Calculated properties

DFT (PBE) gives the neutral Mo_Ti defect in TiMoSi2 (Pmn21) (calculated in a cell of 32 atoms) a mean outward relaxation of the nearest neighbours around the defect of -0.011 Å and a largest displacement of a host atom of 0.048 Å. DFT (PBE) gives the InAlSb2 (11-20) surface (R3m) (11.4 Å thick layer) a surface energy σ of 0.42 J/m². DFT (r2SCAN) gives the SrPd2Ge2 (100) surface (I4/mmm) (8.7 Å thick layer) an electron work function of 3.85 eV. DFT (PBE) gives the BaLi2GeS4 (100) surface (I-42m) (6.7 Å thick layer) an E_vac − E_CBM of 3.48 eV. DFT (LDA) predicts that the Sn_Al defect (site 2 of 2) in Al4Zr2C5 (R-3m) (25% Sn-doped) has an average DOS within approximately ±0.4 eV of the Fermi level of 0.112 states/eV per atom. DFT (PBE) predicts that the In2O3 (010) surface (Pbcn) (5.6 Å thick layer) has an E_vac − E_CBM of 5.60 eV. In experiments on In2O3 (Ia-3), the electron affinity is 4.45 eV. r²SCAN+rVV10 predicts that an ultrathin sheet of MnOF (Pnma) (1 layer thick) has an average DOS within approximately ±0.2 eV of the Fermi level of 0.166 states/eV per atom, a spin polarization ratio near the Fermi energy of 100 % and a maximum site-projected spin moment of 3.794 μB. DFT (PBEsol) predicts that In4Ga4As4Bi3Sb (R3m) has a formation energy from the elements of -0.08 eV per atom. HSE06@PBE gives a (0001) thin film of AlN (ca. 15 Å thick) an ionisation energy of 6.03 eV. PET-MAD-S 1.6+D3(BJ) (machine-learned potential) predicts that PtPdTe4 (P21/c) has a B0 of 77 GPa. DFT (PBE) gives TiInO3 (R3c) an average DOS within approximately ±0.4 eV of the Fermi level of 0.493 states/eV per atom, a spin polarization ratio near the Fermi energy of 51.32 % and a maximum site-projected spin moment of 0.417 μB. DFT (PBE) predicts that the (010) surface of NbVO5 (Cm) (9.2 Å film) has an E_vac − E_CBM of 4.99 eV. DFT (PBE) gives the N_C defect (site 4 of 6) in TaSiC2 (P3m1) (on 1 of 18 sublattice sites) an average DOS within approximately ±0.4 eV of the Fermi level of 0.395 states/eV per atom. DFT (PBE) predicts that In3AlN4 (P3m1) has a computed VBM–CBM gap of 0.34 eV. DFT (PBE) predicts that 6H-ZnS (P63mc) has a computed largest gap near EF of 2.238 eV and a computed E_LUMO − E_HOMO of 2.238 eV. As measured, it has a band gap of 3.84 eV (6H). PET-OMAD-S (machine-learned potential) predicts that the Ga_Ge defect (next to 6 Co and 3 Ti) in Ti3Co3Ge2Si (P3) (on 1 of 6 sublattice sites) has a ΔE_sub of 0.54 eV. DFT (PBE) gives TaCu (R-3m) an average DOS within approximately ±0.2 eV of the Fermi level of 0.758 states/eV per atom and an average Fermi velocity of 5.450 10⁵ m/s. RPBE gives the SrZrO3 (001) surface (Pnma) (11.7 Å thick layer) an E_vac − E_CBM of 1.58 eV. DFT (PBEsol) predicts that N substituting for O (next to 1 Ti and 2 V) in HfTiV2O8 (Immm) (4.17% N) has an average DOS within approximately ±0.4 eV of the Fermi level of 0.328 states/eV per atom, a spin polarization ratio near the Fermi energy of 85.79 %, a cell spin magnetic moment of 5 μB and a maximum site-projected spin moment of 1.152 μB. DFT (PBE) predicts that the (11-20) surface of K4BePAs (R3m) (11.3 Å film) has a surface energy σ of 0.30 J/m². DFT (PBEsol) gives the HfTiSi2 (010) surface (P21/m) (5.5 Å thick layer) a surface energy σ of 2.10 J/m². rev-vdW-DF2 gives rhombohedral GeSe (R3m) a unit-cell edge length a of 3.961 Å, a cell length c of 10.22 Å, a theoretical density of 5.436 g/cm³, a ⟨dNN⟩ of 2.674 Å and a mean Se–neighbor distance (3 nearest neighbors) of 2.674 Å. In experiments on GeSe (R3m), c = 10.01 Å (powder XRD). In experiments on GeSe (orthorhombic, Pnma), the density is 5.52 g/cm³. PBE+D3(BJ) gives Li2ReCl6 (R-3) (remark: doubtful) an effective mass of electrons of 2.32 m_0. DFT (r2SCAN) gives the TiGeSi (110) surface (F222) (8.4 Å thick layer) an electron work function of 4.00 eV.